Benchmark for MgAgAs (F-43m)

Volume. Calculations give 21.21 Å³/atom with GGA-PBE, 19.84 Å³/atom with GGA-PBEsol, 20.61 Å³/atom with r²SCAN, 19.62 Å³/atom with HSEsol, 19.85 Å³/atom with PET-OMAD-S (machine-learned potential), 20.84 Å³/atom with HSE, 19.21 Å³/atom with DFT-LDA and 20.42 Å³/atom with r²SCAN+rVV10. Measurements give 20.25 Å³/atom (diffraction).

Lattice constant a. Calculations give 6.197 Å with GGA-PBEsol. In the lab it is 6.24 Å (C1 type (fluorite-like)).